r2SCAN gives tetragonal MoSm₂SiO₈ (I4̄m2) a heat of formation of -3.11 eV atom⁻¹.

r2SCAN+D4 gives rhombohedral yttrium(III) iodide (R3̄) a net magnetic moment μ of 0.00 μB per atom.

r2SCAN+rVV10 predicts that rhombohedral lead metagermanate (R3̄) has a cell volume per atom of 15.0 Å³/atom. Measurements on PbGeO3 (P2/c) find a volume of 15.95 Å³/atom (diffraction).

PBE gives α-quartz silicon dioxide a cell volume per atom of 13.4 Å³/atom. Measurements on it find a volume of 12.56 Å³/atom (diffraction).

r2SCAN predicts that tetragonal SnCdLi₂S₄ (I4̄2m) has a heat of formation of -1.02 eV atom⁻¹.

r2SCAN+rVV10 gives rhombohedral Rb₂BrCl (R3̄m) a ρ_calc of 3.17 g/cc, a signed distance to the hull of all other phases (positive above) of 7 meV per atom and an energy of cohesion of 3.24 eV atom⁻¹.

r2SCAN predicts that orthorhombic VFeCoO₄ (Imma) has a calculated bandgap of 0.30 eV.

r2SCAN+rVV10 gives Sr2Lu2S5 (Cm) a heat of formation of -2.39 eV atom⁻¹.

PBE gives monoclinic Co₅FeGe₄ (Cm) a net magnetic moment μ of 0.41 μB per atom.

r2SCAN gives C15b Ni₄MgY a heat of formation of -0.34 eV atom⁻¹.

r2SCAN+U linear response, Monte Carlo predicts that monoclinic cobalt(III) fluoride (C2/c) (transition: Néel) has an antiferromagnetic ordering temperature T_N from linear-response exchange parameters of 357 K. Measurements on CoF3 (R-3c) find a Néel temperature of 460 K.

r2SCAN gives tetragonal SnZr₄Lu₂Sb₂ (I4/mmm) a ρ_calc of 8.34 g/cc, a signed distance to the hull of all other phases (positive above) of 17 meV per atom, an energy of cohesion of 5.15 eV atom⁻¹ and a total DOS at the Fermi energy of 0.98 per eV per atom.

r2SCAN predicts that rhombohedral NpCm₂O₅ (R3̄m) has a B_0 of 156 GPa.

r2SCAN predicts that orthorhombic RbF·2H₂O (Fmm2) has a net magnetic moment μ of 0.00 μB per atom.

PBEsol, harmonic gives BeP2O6 (C2) a lowest Γ-point optical phonon frequency (PBEsol, negative if imaginary) of 127 cm^-1, an ω_max(Γ) (PBEsol, no NAC) of 1306 cm^-1, a min ω_ph(q) over cell-doubling q (PBEsol, < 0 if imaginary) of 38 cm^-1, a PBEsol minimum phonon frequency ω_min (negative if imaginary, otherwise set to 0) of 0 cm^-1, a maximum phonon frequency (PBEsol) of 1324 cm^-1 and a mean vibrational frequency calculated with the PBEsol functional of 571 cm^-1.

r2SCAN+U gives NaNiF3 (Cmcm) a net magnetic moment μ of 0.00 μB per atom. Experiment gives NaNiF3 (phase not stated) a saturation moment per atom of 0.0118 μB (in a saturating field, 77 K, weak ferromagnetic moment of canted antiferromagnet).

r2SCAN gives KAuTe2 (Pmmm) a net magnetic moment μ of 0.00 μB per atom.

r2SCAN predicts that Li2Cu2Co5O10 (P-3m1) has a heat of formation of -1.37 eV atom⁻¹.

r2SCAN+rVV10 predicts that rhombohedral MgTl₂O₂ (R3̄m) has a heat of formation of -1.51 eV atom⁻¹.

PBE predicts that hexagonal BiBaNa (P6̄2m) has a cell volume per atom of 37.7 Å³/atom. In the lab, BiBaNa (P-62m) shows a volume of 36.16 Å³/atom (diffraction).

r2SCAN predicts that AgUO2(PO4) (P4/nmm) has a ρ_calc of 4.18 g/cc, a signed distance to the hull of all other phases (positive above) of -21 meV per atom and an energy of cohesion of 5.62 eV atom⁻¹.

r2SCAN+rVV10 gives CsBaI3 (Pnma) a ρ_calc of 4.54 g/cc and an energy of cohesion of 3.44 eV atom⁻¹. Measurements on CsBaI3 (phase not stated) find a density of 4.8 g/cm³ (single crystal, Eu-doped).

r2SCAN gives monoclinic Mn₂Na₃S₄ (C2/c) a heat of formation of -1.19 eV atom⁻¹.

r2SCAN predicts that Y5Ni4 (Immm) has a modulus of rigidity (G) of 20 GPa and an elastic modulus (E) of 55 GPa.